## BaLaAl$_2$Ge$_2$ (P-3m1), neutral aluminum-on-germanium antisite defect ($\mathrm{Al_{Ge}}$), cell size N$_{atoms}$ = 54
PBEsol results
remark: doubtful: the cells may differ in a second way, such as a distortion that only some of them made, so their differences needn't come from the stated change
D(E) averaged from about 0.4 eV below to about 0.4 eV above E$_F$: 0.460 states/eV per atom

## ordered CdSe$_{0.5}$S$_{0.5}$ (Pmc2$_1$)
HSE06 results
unit cell dimension a: 4.259 Å
b-axis length: 7.378 Å
c: 6.938 Å
ρ: 5.117 g/cc
average nearest-neighbor distance: 2.580 Å
mean S–neighbor distance (4 nearest neighbors): 2.560 Å

## SrRhF$_6$(11-20) surface (R-3m), d$_{slab}$ = 10.8 Å
HSE06 results
ionization potential: 9.23 eV

## Ti$_3$Cu$_2$Al (P4/mmm), neutral titanium-on-aluminum antisite defect ($\mathrm{Ti_{Al}}$), cell size N$_{atoms}$ = 24
r2SCAN results
D(E) averaged from about 0.4 eV below to about 0.4 eV above E$_F$: 1.079 states/eV per atom

## LiMnF$_4$(010) surface (P2$_1$/c), d$_{slab}$ = 4.6 Å
PBEsol results
highest spin moment of any atom: 3.245 μB

## Pt2Al3 (P-3m1)
HISS results
D(E) averaged from about 0.4 eV below to about 0.4 eV above E$_F$: 0.161 states/eV per atom

## chalcopyrite CuGaS2 (I-42d), Fe substituting for Ga, 1 in 8
r2SCAN results
energy of substitution: 0.84 eV

## IrCo (Pnma)
PBEsol+DMFT results
maximum PM-phase persistent d-shell moment: 0.491 μB
largest equal-time local magnetic moment of any d shell: 1.571 μB
ratio of the quasiparticle effective mass to the band mass: 1.540

## Rb2CdPb (Cmcm), neutral Rb vacancy, 32-atom cell, from the pure elements
HSE06 results
remark: doubtful: it includes the strain energy of another functional's geometry
formation energy E$_f$: 1.04 eV

## MoCu (P4/mmm)
r2SCAN results
D(E) averaged from about 0.2 eV below to about 0.2 eV above E$_F$: 0.673 states/eV per atom
average electron speed at the Fermi level: 5.846 10⁵ m/s

## CaGaAl2 (Pnma), (001) surface, 5.6 Å film
r²SCAN+rVV10 results
calculated band gap E$_g$: 0.00 eV

## Ti$_4$MoAl$_3$ (Cm), neutral titanium-on-aluminum antisite defect ($\mathrm{Ti_{Al}}$) (next to 3 Al, 2 Mo and 7 Ti), cell size N$_{atoms}$ = 32
vdW-DF2 results
D(E) averaged from about 0.4 eV below to about 0.4 eV above E$_F$: 0.943 states/eV per atom

## O3-NaTiS2 (R-3m), (11-20) surface, 3.5 Å film
r2SCAN results
D(E) averaged from about 0.2 eV below to about 0.2 eV above E$_F$: 1.253 states/eV per atom

## Ta4NiAl (P4/mcc)
HSE06 results
D(E) averaged from about 0.4 eV below to about 0.4 eV above E$_F$: 0.497 states/eV per atom

## InI$_2$ (indium(I) tetraiodoindate(III)) (Pnna), (001)-oriented surface, d$_{slab}$ = 16.6 Å
SG4 results
calculated min. direct gap: 2.119 eV

## Ti2CrZn (P4/mmm), (110) surface, 6.5 Å film
TM results
D(E) averaged from about 0.2 eV below to about 0.2 eV above E$_F$: 1.468 states/eV per atom

## Mg$_5$Sc$_3$(100) surface (I4/mmm), d$_{slab}$ = 12.6 Å
WC results
remark: doubtful: it includes the strain energy of another functional's geometry
surface energy per unit area: 1.05 J m⁻²

## Ca$_2$RhPt$_3$Si$_4$ (C222)
AM05 results
D(E) averaged from about 0.4 eV below to about 0.4 eV above E$_F$: 0.402 states/eV per atom

## BaLaFeO4 (I4mm), neutral Ba-on-La antisite, 35-atom cell
HSE06 results
net spin magnetization integrated over the cell: 24 μB
highest spin moment of any atom: 4.061 μB

## Cd$_5$ZnS$_2$Se$_4$ (P31m)
r²SCAN-L results
hole effective mass m$_h$* harmonically averaged over directions: 0.315 m_0

## Rb$_2$LaNb$_2$O$_7$Cl (P4/mmm), nitrogen dopant on an oxygen site ($\mathrm{N_{O}}$) (6-fold site), 14.3% N doping
r²SCAN-L results
remark: doubtful: differences from other cells or methods may come from unequal k-meshes, smearings or other settings
highest spin moment of any atom: 0.582 μB

## Y$_2$Ni$_2$Sn(010) surface (Immm), d$_{slab}$ = 5.6 Å
LDA results
calculated band gap E$_g$: 0.00 eV

## delafossite PdCoO$_2$(11-20) surface (R-3m), d$_{slab}$ = 8.4 Å
PBEsol results
surface energy per unit area: 1.71 J m⁻²

## Sr2CoWO6 (I4/m)
HSE06 results
remark: not the ground state
highest spin moment of any atom: 2.713 μB
measured: Sr2CoWO6 (P21/c): ordered moment = 2.35 μB (powder, for Co, 4 K, neutron diffraction)

## Ga2Al2N3As (P1)
r²SCAN+SOC results
D(E) averaged from about 0.4 eV below to about 0.4 eV above E$_F$: 0.040 states/eV per atom

## K$_2$LaO$_6$I (Fm-3m)
PBEsol results
calculated largest gap near E$_F$: 2.385 eV
calculated HOMO-LUMO gap: 2.385 eV

## Ca6NiAs2 (P-62m), neutral Ca vacancy (11-fold site), 27-atom cell, from the pure elements
LDA results
remark: doubtful: it includes the strain energy of another functional's geometry
formation energy E$_f$: 1.51 eV

## Rh2O3(II)-type diindium trioxide
SevenNet-0 (machine-learned potential) results
mean atomic volume: 12.9 Å^3/atom
measured: In2O3 (R-3c): volume = 12.61 Å³/atom (diffraction)

## Al3PAs2 (I-4m2), neutral H interstitial, 30-atom cell, from the pure elements
mBEEF results
formation energy E$_f$: 2.16 eV

## PbCl$_2$ (plumbous chloride) (Fm-3m), neutral chlorine self-interstitial ($\mathrm{Cl_{i}}$), cell size N$_{atoms}$ = 24
HSE06 results
net spin magnetization integrated over the cell: 1 μB
highest spin moment of any atom: 0.441 μB

## Ga$_7$N$_3$SbAs$_3$ (R3)
PET-OMAD-S (machine-learned potential) results
enthalpy of formation: -0.19 eV atom⁻¹

## Li$_2$MnBr$_2$Cl$_2$ (Pmm2)
PBEsol results
elastic-constant Debye temperature T$_D$: 245.2 K